Computed values

La2Pd2PBiO2 in P4mm
functional: hybrid DFT (HSE06)
DOS within ~0.2 eV of EF: 0.355 states/eV per atom

Ba4Pt in P2/m
functional: GAM
DOS within ~0.2 eV of EF: 0.880 states/eV per atom

hexagonal ScCo3B2 in #191, under uniaxial strain of +3% in the [11-20] direction
functional: DFT-PBEsol
DOS within ~0.2 eV of EF: 0.515 states/eV per atom
strain-induced change in total energy: 8.837 meV per atom
stress along the uniaxial loading direction (positive for tension): 8.875 GPa

monoclinic Pb2ZrTiO6 in #8, ε_biax = -4.5% in the (010) plane
functional: DFT (r2SCAN)
cell volume per atom: 13.0 A^3/atom

monoclinic K2Cd2OSe2 in #12, ε_biax = -3% in the (010) plane
functional: DFT-PBEsol
cell volume per atom: 23.7 A^3/atom

tetragonal MgCu4P2 in #136, ε_biax = -2.4% in the (001) plane
functional: DFT-PBEsol
cell volume per atom: 13.0 A^3/atom

tetragonal Y2PtCu in #123
functional: DFT (r2SCAN)
mass density: 8.665 g/cc
mean NN distance: 3.006 Å
cell parameter a: 4.894 Å
c-axis length: 3.492 Å
average nearest-neighbor distance at the 8-coordinate Pt site: 3.006 Å

tetragonal PtAgCuAl in #131
functional: DFT (r2SCAN)
cell volume per atom: 14.4 A^3/atom

monoclinic HfZrS2Te2 in #8, ε_biax = +2% in the (100) plane
functional: HSE06+D3(BJ)
cell volume per atom: 25.9 A^3/atom

CaScSe2 in R-3m
functional: DFT-PBEsol
minimum optical phonon frequency ω_min at the Γ point (imaginary modes negative): 149.5 cm-1
phonon-limited basal-plane resistivity at 300 K: 25.71 micro-ohm cm
phonon-limited electrical resistivity ρc at 300 K: 35.02 micro-ohm cm
dimensionless electron–phonon coupling λel-ph: 0.321
electron MFP at 300 K: 6.137 nm

SnGe in P63mc, -0.5% uniaxial strain along [0001]
functional: mBEEF
DOS within ~0.2 eV of EF: 0.029 states/eV per atom

monoclinic Cu2ZrTe3 in #12, under 8 GPa
functional: DFT (r2SCAN)
longest center-to-vertex distance in the Zr coordination polyhedron: 2.974 Å
relative change in volume ΔV/V0: -12.37 %

tetragonal VW2TiSi8 in #123
functional: DFT-PBEsol
cell volume per atom: 13.3 A^3/atom

tetragonal LaAuZn2Sn in #107, cell parameters taken from SrAuZn2Sn
functional: LAK
DOS within ~0.2 eV of EF: 0.389 states/eV per atom

MnTiNbAu in P4mm
functional: r²SCAN+SOC
DOS within ~0.2 eV of EF: 0.697 states/eV per atom
maximum local spin moment: 3.578 μ_B
maximum on-site orbital magnetic moment (absolute value): 0.020 μ_B

Ti2Cu2C in R-3m
functional: LAK
remark: doubtful: it includes the strain energy of another functional's geometry
heat of formation: -0.29 eV per atom

cubic Ti6IrSb in #200
functional: PET-OMat-S (machine-learned potential)
bulk modulus: 138 GPa

rhombohedral ZnHg3S4 in #160
functional: DFT (r2SCAN)
remark: doubtful: the gap is so narrow that the bands may be inverted
mh* (harmonic average over directions): 0.087 m₀

hexagonal CsCaScF6 in #174
functional: DFT (LDA)
remark: without LO-TO splitting
highest phonon wavenumber at q = 0 (without LO–TO splitting): 457 cm-1

tetragonal Tl2AlH5 in #123
functional: SCAN
cell volume per atom: 15.4 A^3/atom

cubic SrAu2 in #227
functional: optPBE-vdW
cell volume per atom: 23.9 A^3/atom
lab value: SrAu2 (Imma): volume 24.15 Å³/atom (diffraction)

tetragonal Hg5SSe4 in #82
functional: DFT-PBEsol
cell volume per atom: 28.1 A^3/atom

tetragonal CaNi2Sn2O7 in #139
functional: PBEsol+U
remark: not the ground state
maximum local spin moment: 1.807 μ_B

LuHBr2 in P63/mmc
functional: vdW-DF-C09
minimum optical phonon frequency ω_min at the Γ point (imaginary modes negative): 17.13 cm-1

cubic Cu2As in #225
functional: SCAN
cell volume per atom: 14.9 A^3/atom
lab value: Cu2As (P4/nmm): volume 14.21 Å³/atom (diffraction)

monoclinic MgCd3S4 in #12
functional: hybrid DFT (HSE06)
cell parameter a: 12.65 Å
unit cell dimension b: 3.813 Å
c-axis length: 6.612 Å
mass density: 5.177 g/cc
mean NN distance: 2.669 Å
β angle of the conventional unit cell: 100.0 degrees

rock-salt PbSe in Fm-3m, +1% biaxial strain in the (110) plane
functional: rVV10
minimum optical phonon frequency ω_min at the Γ point (imaginary modes negative): 22.57 cm-1

tetragonal LaSc2InN in #123
functional: DFT-PBEsol
remark: doubtful: the cell and its end members may not have kept one structure
ΔH_mix relative to Sc3InN (Pm-3m) and La3InN (Pm-3m): 153.9 meV per atom

Au2PtIn in I4/mmm
functional: HISS+SOC
DOS within ~0.2 eV of EF: 0.303 states/eV per atom
mean carrier speed at the Fermi energy: 11.59 10⁵ m/s

GeTe in P3m1
functional: M06-SX
computed bandgap: 0.00 eV
lab value: GeTe (amorphous): optical gap 0.5 eV (300 K, photon energy where absorption coefficient is 100 cm-1, optical absorption)

monoclinic W3TaN4 in #6
functional: hybrid DFT (HSE06)
DOS within ~0.2 eV of EF: 0.432 states/eV per atom

monoclinic CaMgC2N4 in #10
functional: vdW-DF3-opt1
cell volume per atom: 12.4 A^3/atom